Formula & Space group & Case & Functional & Remark & Calculated electronic band gap [eV] & experiment \\
\hline
Na$_{3}$Cs$_{2}$Br$_{5}$ & C2/m & at the lattice parameters of Rb$_{2}$Na$_{3}$Br$_{5}$ & HSE & - & 5.23 & - \\
Fe$_{3}$WSi$_{2}$ & P4/mmm & at a pressure of 12 GPa & HSE & - & 0.00 & - \\
Sr$_{2}$PI & R$\bar{3}$m & at the lattice parameters of Sr$_{2}$AsI & WC & - & 1.72 & - \\
C$_{6}$H$_{8}$N$_{2}$ & P2$_{1}$/c & - & DD-r2SCANH & - & 6.00 & - \\
TiHfS$_{3}$Se & Cm & applied [001]–[010] shear of +5.4% & evGW@r2SCAN & - & 1.22 & - \\
W2Mo2Se3Te5 & Cm & - & r²SCAN & - & 0.89 & - \\
Cr$_{2}$Ta$_{5}$ & R$\bar{3}$m & at the lattice parameters of Ta$_{5}$Mo$_{2}$ & WC & - & 0.00 & - \\
In₂SSeTe & Pm, no. 6 & - & r2SCAN+D3(BJ) & - & 0.64 & - \\
Au$_{3}$Co$_{2}$Ti$_{3}$ & P$\bar{6}$2m & - & PBEsol+DMFT & - & 0.00 & - \\
B$_{8}$P$_{6}$SbAs & Amm2 & under uniaxial strain of -3.6% in the [001] direction & r²SCAN & - & 0.72 & - \\
monoclinic TaBiBa$_{2}$O$_{6}$ & - & -4.5% [010] uniaxial strain, lateral dimensions fixed & TASK & - & 3.05 & TaBiBa2O6 (R-3): band gap = 3.2 eV (film, 40 nm, optical absorption) \\
Mo2ZrVSe8 & Pmm2 & - & HSE12s & - & 0.00 & - \\
Al$_{2}$In$_{5}$P$_{5}$As$_{2}$ & Imm2 & - & GGA-PBEsol & - & 0.70 & - \\
C$_{10}$H$_{6}$F$_{2}$AuI$_{4}$N$_{2}$ & P$\bar{1}$ & - & HSE06+D3(BJ) & - & 0.00 & - \\
Au9CuAg2 & Cmmm & - & vdW-DF-C09 & - & 0.00 & - \\
TaCrSr$_{2}$O$_{6}$ & P4/mcc & - & GGA-PBEsol & not the ground state & 0.29 & - \\
SnLi$_{4}$SiS$_{6}$ & P1 & - & LDA & - & 2.32 & - \\
Ni$_{2}$PtRu$_{6}$ & P$\bar{3}$m1 & at a pressure of 6 GPa & LDA & - & 0.00 & - \\
TiNb$_{2}$Pb$_{3}$O$_{9}$ & P$\bar{3}$m1 & - & HSE & - & 0.00 & - \\
CuBaSO & Pmmm & - & r2SCAN+D3(BJ)-ATM & - & 0.00 & - \\
HgSiSbAs & I2$_{1}$2$_{1}$2$_{1}$ & - & PBEsol+D3(BJ) & - & 0.00 & - \\
AlCr$_{2}$C MAX phase & - & - & GGA-PBEsol & - & 0.00 & band gap = 0 eV (a metal, no gap) \\
Ge4SeTe3 & Pm & - & rev-vdW-DF2 & - & 0.33 & - \\
Li$_{2}$BaGeS$_{4}$ & I$\bar{4}$2m & - & HSE & - & 3.28 & band gap = 3.66 eV (tetragonal) \\